Zr<sub>3</sub>O<sub>3</sub>N<sub>2</sub> (Cmcm, no. 63) by DD-r2SCANH with spin-orbit coupling → theoretical band gap 4.7 eV
BeGeN<sub>2</sub> (Pbam, no. 55) by HSE06 → theoretical band gap 4.8 eV [measured: BeGeN2 (Pmc21): band gap = 4.9 eV (powder, diffuse reflectance)]
Mo<sub>3</sub>Nb<sub>2</sub>O<sub>14</sub> (Cm, no. 8) by HSE06 → theoretical band gap 3.1 eV
ZnCdHg<sub>2</sub>Te<sub>4</sub> (I-42m, no. 121) by HSE06 → theoretical band gap 0.8 eV
vanadium pentoxide (Pnma, no. 62) by HSE06 → theoretical band gap 3.6 eV [measured: V2O5 (orthorhombic, Pmmn): optical gap = 2.2 eV (single crystal, optical absorption edge)]
LuZrBe2Si2 (P-3m1) by r²SCAN → theoretical band gap 0.0 eV
α-gallium oxide by r²SCAN → theoretical band gap 3.5 eV [measured: band gap = 5.1 eV (α, corundum)]
Mg23OsMo8O48 (P1) by HSE06 → theoretical band gap 1.5 eV
Ba<sub>7</sub>Ca<sub>8</sub>NiO<sub>32</sub> (P1, no. 1) by PBE0 → theoretical band gap 4.1 eV
NiCaSb (Pnma, no. 62) by r²SCAN → theoretical band gap 0.0 eV
ZnOsSi (Fdd2, no. 43) by r²SCAN → theoretical band gap 1.1 eV
La<sub>5</sub>KC<sub>2</sub>Cl<sub>10</sub> (P2<sub>1</sub>/c, no. 14) by DD-r2SCANH with r2SCAN's spin-orbit coupling → theoretical band gap 3.6 eV
PtNiSi<sub>3</sub> (P-3m1, no. 164) by r²SCAN → theoretical band gap 0.0 eV
HgLi<sub>2</sub>S<sub>2</sub> (Pna2<sub>1</sub>, no. 33) by r2SCAN+rVV10 → theoretical band gap 2.4 eV
ThBaAs<sub>2</sub> (P6<sub>3</sub>/mmc, no. 194) by an optimally tuned hybrid with spin-orbit coupling → theoretical band gap 0.8 eV
Al<sub>3</sub>CuPN<sub>5</sub> (P2<sub>1</sub>, no. 4) by DD-r2SCANH with spin-orbit coupling → theoretical band gap 4.5 eV
Ruddlesden–Popper SnCs<sub>2</sub>I<sub>2</sub>Cl<sub>2</sub> by r2SCAN+rVV10 → theoretical band gap 1.6 eV [measured: optical gap = 2.62 eV]
thorium molybdate (P4/nnc, no. 126) by HSE06 → theoretical band gap 5.2 eV
CuV (P4/nmm, no. 129) by HSE06 → theoretical band gap 0.0 eV
In<sub>2</sub>SbP (I-42d, no. 122) by HSE06 → theoretical band gap 0.8 eV
Ga<sub>3</sub>Ba<sub>8</sub> (C2/m, no. 12) by r2SCAN+rVV10 → theoretical band gap 0.0 eV
Mg5Ga6SnSe9S6 (P31m) by HSE06+D3 → theoretical band gap 0.6 eV
KSiTe (Fm-3, no. 202) by r2SCAN+rVV10 → theoretical band gap 0.7 eV
GaInZnS<sub>4</sub> (I-4, no. 82) by HSE06 → theoretical band gap 3.0 eV